Ti$_2$GaN (P6$_3$/mmc) by PBEsol+SOC (remark: doubtful: it includes the strain energy of another functional's geometry) → formation energy per atom -1.35 eV atom⁻¹
CdIn$_2$PbCl$_6$ (R3) by r2SCAN → D$_{calc}$ 4.114 g cm⁻³, mean nearest-neighbor separation 2.766 Å, cell length a 7.590 Å, unit-cell edge length c 18.49 Å, avg. NN distance at the Cd site (6 neighbors) 2.639 Å
Sr$_5$CaAs$_4$P$_2$ (Amm2) by HISS+SOC → conduction-band effective mass 0.21 m₀
Mo$_3$WN$_8$ (P-6m2) by r2SCAN → average volume per atom 9.5 Å³ per atom
Cr$_2$CP$_2$ (R-3m) by vdW-DF-cx → density of states N(E) averaged over approximately E$_F$ ± 0.2 eV 0.833 states/eV per atom
Tl$_2$HgSiSe$_4$ (I-42m) by HSE06 → lowest optical phonon frequency at Γ (imaginary shown as negative) 14.02 1/cm
Cd2Mg5Te7 (R3m) by HSE06 → calculated E$_g$^dir 2.436 eV
In$_2$SbBi (P-4m2) by r2SCAN → formation energy per atom -0.16 eV atom⁻¹
Na$_2$CdS$_2$ (P3m1) by SOGGA → average volume per atom 21.6 Å³ per atom
Hg$_2$AsI$_2$ (P-1), under an applied pressure of 4 GPa by r2SCAN+D3(BJ) → average volume per atom 29.1 Å³ per atom
VNbSiGe (Pmm2) by r2SCAN-L → density of states N(E) averaged over approximately E$_F$ ± 0.2 eV 0.543 states/eV per atom, average electron speed at the Fermi level 4.221 10⁵ m/s
BaVBiO$_6$ (P312) by HSE06 → average volume per atom 15.5 Å³ per atom
C54 TiSi$_2$ (Fddd), +1.6% biaxial (100) strain at constant perpendicular cell length by mBEEF → density of states N(E) averaged over approximately E$_F$ ± 0.2 eV 0.363 states/eV per atom
NbRh (P4/mmm), (100)-plane biaxial strain: -0.8% by PBEsol → average volume per atom 15.2 Å³ per atom [observed: unstrained NbRh (P4/mmm): volume = 15.38 Å³/atom (diffraction)]
Na2HgGeSe4 (I-42m) by PBEsol (remark: without LO-TO splitting) → ω$_{max}$(Γ) 267 1/cm
Na2SnZrSeS3 (Pm) by HSE06 → orientationally averaged effective hole mass (harmonic average) 0.323 m₀, ΔE$_{mix}$ vs. P2/m Na$_2$SnZrSe$_4$ and P2/m Na$_2$SnZrS$_4$ 4.965 meV atom⁻¹